Calculated properties

Q: What does LDA give for BaCuSn2Ge (space group I4mm)?
A: The calculated electronic band gap is 0.0 eV.

Q: What does rev-vdW-DF2 give for CdI2-type hafnium(IV) sulfide (remark: without LO-TO splitting)?
A: The highest-frequency Γ mode without LO–TO splitting is 325 1/cm.
In experiments on it, the highest zone-centre phonon is 340.2 cm⁻¹ (1T, 300 K, Raman scattering).

Q: What does r2SCAN give for Al3 As2 P1 (space group No. 156) (uniaxial [1-100] strain of +2%, laterally clamped)?
A: The avg. NN distance r_NN is 2.423 Å, the shortest bond length from As to its first coordination sphere is 2.453 Å and the largest As–ligand distance in the first coordination shell is 2.468 Å.

Task: estimate the HSE06+D3(BJ) result for ordered In0.5Ga0.5Br3 (space group No. 5).
Answer: bulk modulus K 19 GPa

Task: estimate the SG4 result for O1 S1 Y1 (space group No. 64).
Answer: calculated electronic band gap 1.1 eV

Task: estimate the r2SCAN+D3(BJ) result for Pd5 Se2 Sn1 (space group No. 139) (-3% isotropic strain within the (001) plane).
Answer: strain perpendicular to the (001) plane 3.346 %

Task: estimate the HSE06 result for Rb2Cu2OSe (space group Amm2).
Answer: calculated electronic band gap 2.3 eV

Q: What does PBEsol give for Pt2 Rh1 Zn1 (space group No. 12)?
A: The electronic density of states near the Fermi level (within about 0.4 eV) is 0.728 states/eV per atom.